According to r2SCAN, BrCaCsI3K (Imm2, #44) (in the unit cell of CsRbCaBrI3) has a lowest Γ-point phonon frequency excluding acoustic modes (imaginary reported as negative) of -39.55 cm^-1.
According to TM, Na2YCuI5Br (P1) has a calculated minimum direct band gap of 2.625 eV.
According to PBEsol, KIF2 (P63/mmc) (+3% biaxial strain in the (10-10) plane) has a lowest Γ-point phonon frequency excluding acoustic modes (imaginary reported as negative) of -28.25 cm^-1.
At the vdW-DF-cx level, rock-salt CdSe (-1.2% isotropic strain within the (110) plane) (remark: without LO-TO splitting) shows a top zone-centre optical mode of 118 cm^-1. When unstrained CdSe (wurtzite, P63mc) is measured, the zone-centre TO phonon is 166 cm⁻¹ (single crystal, A1).
According to PBEsol, F6SbTl (C2/m, #12) has a harmonic mean of the directional hole effective masses of 2.086 m_0.
At the AM05 level, BrCs2IK2O (I4mm, #107) shows an average high-frequency dielectric constant of 2.940 and a long-wavelength index of refraction (isotropic average) of 1.715.
According to r2SCAN, Cu3Ta (Pm-3m, #221) has a calculated E_g of 0.0 eV.
According to r2SCAN, hexagonal diamond Si (P63/mmc, #194) (+2% isotropic strain within the (11-20) plane) (remark: without LO-TO splitting) has a top zone-centre optical mode of 503 cm^-1. When unstrained Si (4-layer polytype, P63/mmc) is measured, the highest zone-centre phonon is 516 cm⁻¹ (powder, Raman at room temperature).
According to HSE06+D3(BJ), Ge3SSe5 (P3m1, #156) has a calculated E_g of 0.3 eV.
According to PET-OMat-S (machine-learned potential), Al5CuRh4 (P4/mmm, #123) has a V/N of 13 Å³ per atom.
At the PET-OMAD-S (machine-learned potential) level, ClHfS2Tl (P21/m, #11) (uniaxial strain ε = -1.5% along [010]) shows a V/N of 25 Å³ per atom.
At the r2SCAN level, theta-Al2O3 (uniaxial strain ε = -0.5% along [010]) shows a lattice parameter a of 11.83 Å, a cell length b of 2.895 Å, a lattice parameter c of 5.619 Å, a volumetric mass density of 3.626 g/cc, a mean distance to the closest neighbouring atom of 1.785 Å and a shortest Al nearest-neighbour distance of 1.752 Å. Experimentally, Al2O3 (C2/m) has a = 11.795, b = 2.91, c = 5.621 Å (powder, diffraction structure refinement, on the paper's own axes). Experimentally, unstrained Al2O3 (θ, monoclinic, C2/m) has a density of 3.56 g/cm³.
At the HSE06 level, Ge3SeSnTe3 (Pm, #6) shows a calculated minimum direct band gap of 0.855 eV.
According to SG4, Pt2RuSc3 (P4/mmm, #123) has a near-Fermi-level density of states (DOS, window half-width ≈ 0.4 eV) of 0.418 states/eV per atom.
According to r2SCAN, F2Mn2OS2Sr2 (I4/mmm, #139) (remark: doubtful) has a harmonic mean of the directional hole effective masses of 2.334 m_0.
According to MACE-MPA-0 (machine-learned potential), MnZn2CoSe4 (P-42m) (+1.5% uniaxial strain along [001], other dimensions held) (remark: doubtful: it relaxed to a cell whose proportions differ from the given one's by over 8%; without LO-TO splitting) has a top zone-centre optical mode of 198 cm^-1.
According to PBEsol, B3As2Sb (P3m1) has a V/N of 15 Å³ per atom.
At the BLYP level, GaZn5 (P-6m2, #187) shows a near-Fermi-level density of states (DOS, window half-width ≈ 0.2 eV) of 0.238 states/eV per atom.
At the PBEsol level, AgCl4H2Rb (I222, #23) shows an E_f of -0.9 eV/atom.
According to HSE06, NaLi2AcP2 (P-3m1) has a calculated E_g of 1.5 eV.
At the PET-OMat-S (machine-learned potential) level, As2LaLi3 (P-3m1, #164) shows an E_f of -1.0 eV/atom.
At the r2SCAN+D3(BJ)-ATM level, Au2Cs2KP2Rb (Pm, #6) shows a V/N of 32 Å³ per atom.
At the r2SCAN-L level, Zr3TiTa4Si4 (I4mm) shows a near-Fermi-level density of states (DOS, window half-width ≈ 0.4 eV) of 0.463 states/eV per atom and an enthalpy of mixing ΔH_mix from the P4/nmm end members ZrTaSi and TiTaSi of 12.42 meV per atom.
According to r2SCAN, Ag2CdSe4 (I41/a) (at 8 GPa) has a V/N of 20 Å³ per atom.
According to HSE06+D3(BJ), HfS2SnTe2 (P3m1, #156) (uniaxial strain ε = +2% along [11-20]) has a V/N of 26 Å³ per atom.
At the optPBE-vdW level, tetragonal O4SrW shows a V/N of 15 Å³ per atom.
According to HSEsol, Au3O (P-31m, #162) has a V/N of 15 Å³ per atom.
At the PBEsol level, Ba2CaRuS6 (I4/m, #87) shows a bulk modulus of 66 GPa.
At the r2SCAN level, KCd2AlS4 (I-42m) shows an E_f of -1.1 eV/atom.
At the LDA level, InS2Y (R-3m, #166) shows a V/N of 24 Å³ per atom.
At the LDA level, Hg3Te4Zn (Pm, #6) (uniaxial strain ε = -2.4% along [100]) shows a calculated E_g of 0.0 eV.
According to HSE06, Ga2SbAs (Cm) has an enthalpy of mixing ΔH_mix from the P63mc end members GaAs and GaSb of 33.79 meV per atom.